Calculated properties

With r2SCAN, we obtain for In2Al4As5Bi [P3m1] (-0.75% biaxial strain in the (0001) plane) an average volume per atom of 25.8 Å3/atom.

With r2SCAN, we obtain for Pt2Te [P63/mmc] an average volume per atom of 19.6 Å3/atom.

With rigid-ion Morse (force field), we obtain for TiGeO4 [I-4] (-0.75% biaxial strain in the (001) plane) (remark: doubtful) an average volume per atom of 21.9 Å3/atom.

Calculations on TiRhPtCu [Pmmm, orthorhombic] (at 4.5 GPa) with PBEsol yield an average volume per atom of 13.3 Å3/atom.

Calculations on HfTa2VO8 [C222, orthorhombic] (at 3 GPa) with MACE-MPA-0 (machine-learned potential) yield an average volume per atom of 13.2 Å3/atom.

Calculations on Nb2Re2STe7 [P3m1, trigonal] with r2SCAN+rVV10 yield an average volume per atom of 25.6 Å3/atom.

Calculations on Sb2Se2Te [R-3m, rhombohedral] (at 0.5 GPa) with HSE06+D3 yield an average volume per atom of 28.2 Å3/atom. In the lab, Sb2Se2Te (R3m) at ambient pressure shows a volume of 28.79 Å³/atom (diffraction).

With optB88-vdW, we obtain for Ta7W [R-3m, rhombohedral] an average volume per atom of 17.9 Å3/atom.

Calculations on MgCa2ZnO4 [Pmm2] with rev-vdW-DF2 yield an average volume per atom of 14.1 Å3/atom.

Calculations on Zr2CoSi2 [C2/m, monoclinic] (uniaxially strained by +1.5% along [001]) with PBEsol yield an average volume per atom of 15.7 Å3/atom.

With PET-OMat-S (machine-learned potential), we obtain for La [Im-3m] (at 2 GPa) an average volume per atom of 34.5 Å3/atom. Measurements on La (Fm-3m) at ambient pressure find a volume of 37.03 Å³/atom (diffraction).

Calculations on Mg5Y [P4/mmm, tetragonal] with PET-MAD-S 1.6 (machine-learned potential) yield an average volume per atom of 24.3 Å3/atom.

Calculations on Hg3Zn5S6Te2 [P3m1] (+1% uniaxial strain along [0001]) with revPBE0 yield an average volume per atom of 24.9 Å3/atom.

With BEEF-vdW, we obtain for Mn3Ga [Fm-3m, cubic] (remark: not the ground state; doubtful) an average volume per atom of 12.0 Å3/atom.

Calculations on Ta3Co4Ge4 [Immm, orthorhombic] with r2SCAN yield an average volume per atom of 13.7 Å3/atom.

With TM, we obtain for TaCoNi2 [Amm2, orthorhombic] an average volume per atom of 11.8 Å3/atom.

Calculations on Ni2Cu [Immm, orthorhombic] with EAM (force field) yield an average volume per atom of 11.2 Å3/atom.

Calculations on triclinic CuWO4 (at 1.5 GPa) with PBEsol yield an average volume per atom of 10.8 Å3/atom. Experimentally, CuWO4 (P-1) at ambient pressure has a volume of 11.10 Å³/atom (diffraction).

With MACE-MPA-0 (machine-learned potential), we obtain for MgCd2Te3 [Cc, monoclinic] (uniaxially strained by +0.5% along [010]) an average volume per atom of 36.1 Å3/atom.

Calculations on CaTi2O4-type MgAl2O4 with LDA yield an average volume per atom of 8.3 Å3/atom. Experimentally, MgAl2O4 (Fd-3m) has a volume of 9.45 Å³/atom (diffraction).

With PBEsol, we obtain for MoSi2-type Cr2Al (uniaxially strained by -1% along [100]) an average volume per atom of 12.2 Å3/atom.

With PBEsol, we obtain for K2Al3 [I4/mmm, tetragonal] an average volume per atom of 29.6 Å3/atom.

With AM05, we obtain for SrPtP6 [C2/m, monoclinic] an average volume per atom of 21.2 Å3/atom.

Calculations on Fe5Ga4Si [P4/mmm] with PBEsol yield an average volume per atom of 11.3 Å3/atom.

With SevenNet-0 (machine-learned potential), we obtain for khatyrkite (Al2Cu) an average volume per atom of 14.8 Å3/atom. As measured, it has a volume of 14.96 Å³/atom (diffraction).

With PET-MAD-S 1.6 (machine-learned potential), we obtain for SrCu2O3 [Pmmn, orthorhombic] ((010) in-plane biaxial strain of +1.6%) an average volume per atom of 13.5 Å3/atom.

With PBEsol, we obtain for PuRh3 [Pm-3m] (+2.4% biaxial strain in the (111) plane) an average volume per atom of 15.6 Å3/atom. Experimentally, unstrained PuRh3 (Pm-3m) has a volume of 16.11 Å³/atom (diffraction).

Calculations on TiNiCu4Al2 [Pmmm, orthorhombic] with EAM (force field) yield an average volume per atom of 13.9 Å3/atom.

With LDA, we obtain for PbZn2O3 [Immm, orthorhombic] an average volume per atom of 12.1 Å3/atom.

Calculations on FePtCuNi2 [Pm, monoclinic] (Pm ordered phase, 47% dissimilar pairs) with EAM (force field) yield an average volume per atom of 11.9 Å3/atom.

Calculations on Mo2PtCo5 [Amm2, orthorhombic] with PBEsol yield an average volume per atom of 11.8 Å3/atom.

Calculations on InBiSe2 [P4/mmm] with PBEsol yield an average volume per atom of 26.5 Å3/atom.